First-principles data

HSE run on Na₃TaSe₃S (Cm, #8) finished: speed of sound (longitudinal, polycrystalline) = 2.882 km s⁻¹, v_t (polycrystal) = 1.288 km s⁻¹, Debye temperature Θ_D from the average sound velocity = 137.1 K
r²SCAN run on In5GaAl2O12 (P1), +3% biaxial strain in the (100) plane finished: volume per atom = 11.8 Å³ per atom
HSE run on SrAlF₆ (Fm3̄m, #225) finished: volume per atom = 18.7 Å³ per atom
HSE run on AcCuOTe (P4/nmm, #129) finished: calculated smallest direct gap = 2.234 eV
PET-MAD-S 1.6+D3(BJ) (machine-learned potential) run on Cs₂RbKCl₄ (P2/m, #10) finished: Debye temperature Θ_D from the average sound velocity = 168.5 K
GGA-PBEsol run on LaAuAs (P3m1) finished: C13 = 70.08 GPa, C33 = 88.40 GPa, C44 = 51.89 GPa, orientationally averaged unscreened plasma frequency = 3.479 eV, bare in-plane plasma frequency ω_p,ab = 3.325 eV, intraband plasma frequency ω_p (E ∥ c) = 3.770 eV
GFN1-xTB (tight binding) run on InP, -1% isotropic strain within the (110) plane finished: frequency of the lowest Γ-point optical mode (negative values denote imaginary frequencies) = 337.4 cm^-1
v2-sregTM run on MnFeSi₈ (Cmmm, #65) finished: density of states within about 0.4 eV of the Fermi energy = 0.394 states/eV per atom, DOS spin polarization near E_F = -11.23 %, maximum local spin moment = 0.741 μ_B
r²SCAN run on HgZn3STe3 (P3m1), +1.6% biaxial strain in the (10-10) plane (remark: without LO-TO splitting) finished: highest Γ-point phonon frequency = 296 cm^-1
GGA-PBEsol run on Sn₂TiO₄ (P3̄m1, #164) finished: direction-averaged hole mass m_h (harmonic mean) = 1.590 m0, Voigt–Reuss–Hill shear modulus = 25.91 GPa, Hill Young's modulus E_H = 70.02 GPa, C11 = 88.17 GPa, C12 = 54.22 GPa
HSE run on Ag₂Pb₂S₃ (C2/m, #12), lattice parameters set to Na₂Pb₂S₃ values finished: calculated band gap = 1.62 eV
HSE run on AuRhIn₂ (P4/mmm, #123) finished: density of states within about 0.2 eV of the Fermi energy = 0.330 states/eV per atom, mean Fermi speed = 9.399 10⁵ m/s
PET-OMAD-S (machine-learned potential) run on B₂PAs (I4̄2d, #122), +1.6% isotropic strain within the (100) plane finished: strain energy E_s = 5.977 meV per atom, mean in-plane stress (negative in compression) = 4.572 GPa
r²SCAN+D3(BJ) run on pilsenite (Bi₄Te₃) (R3̄m, #166), external pressure of 1.5 GPa finished: unit cell dimension a = 4.409 Å, c-axis length = 41.81 Å, mass per unit volume = 8.628 g/cm³, ⟨d_NN⟩ = 3.075 Å, avg. 1NN shell distance (Bi site) = 3.105 Å; vs lab value: Bi4Te3 (pilsenite, R-3m) at ambient pressure: density = 8.45 g/cm³; Bi4Te3 (rhombohedral natural superlattice of Bi2Te3 quintuple layers and Bi bilayers, R-3m) at ambient pressure: a = 4.451, c = 41.888 Å (hexagonal setting, quoted crystal structure determination)
r²SCAN run on MgZn₅O₆ (P3̄m1, #164), external pressure of 12 GPa finished: static k value = 16.0
r²SCAN run on NiSb₂ (Fm3̄m, #225), lattice parameters set to PtSb₂ values finished: frequency of the lowest Γ-point optical mode (negative values denote imaginary frequencies) = 78.47 cm^-1
GGA-PBEsol run on NbTaSi₂C₄ (P3m1, #156), -2.4% axial strain in the [112̄0] direction finished: frequency of the lowest Γ-point optical mode (negative values denote imaginary frequencies) = 70.28 cm^-1
r²SCAN run on Pt3Au2Cu (P-3m1), -0.5% uniaxial strain along [1-100] finished: density of states within about 0.2 eV of the Fermi energy = 0.490 states/eV per atom, strain energy E_s = 0.259 meV per atom, σ (uniaxial, tension positive) = -1.098 GPa
HSE run on Nb3As (Pm-3n) finished: volume per atom = 16.6 Å³ per atom; vs lab value: Nb3As (P42/n): volume = 17.22 Å³/atom (diffraction)
LDA run on Zn₂SiO₄ (I4̄2m, #121), +1% axial strain in the [001] direction finished: strain energy E_s = 0.124 meV per atom, σ (uniaxial, tension positive) = 0.346 GPa
HISS run on MgCd3S4 (R3m), -1.5% biaxial strain in the (10-10) plane (remark: without LO-TO splitting) finished: highest Γ-point phonon frequency = 384 cm^-1
GAM run on TaV2W2Mo (Amm2) finished: formation energy = -0.04 eV per atom
GGA-PBEsol run on Mo3IrRuAl3 (P3m1) finished: density of states within about 0.2 eV of the Fermi energy = 0.418 states/eV per atom, Voigt–Reuss–Hill shear modulus = 86.43 GPa, Hill Young's modulus E_H = 228.0 GPa, C11 = 341.2 GPa, C12 = 157.6 GPa, C13 = 129.3 GPa
SevenNet-l3i5 (machine-learned potential) run on HfOs₄Pt (F4̄3m, #216) finished: volume per atom = 16.4 Å³ per atom